First-principles data

| formula | space group | theory | remark | atomic volume [Å³/atom] | observed |
|---|---|---|---|---|---|
| triclinic silver dimolybdate | - | B3LYP | it relaxed far from the starting structure | 15.4 | volume 13.37 Å³/atom (diffraction) |
| AlB2-type zirconium diboride | - | B3LYP | - | 10.4 | volume 10.18 Å³/atom (diffraction) |
| A15 V3Ge | Pm-3n | vdW-DF2 | - | 14.3 | volume 13.48 Å³/atom (diffraction) |
| bcc potassium | - | vdW-DF3-opt2 | - | 69.1 | volume 75.62 Å³/atom (diffraction) |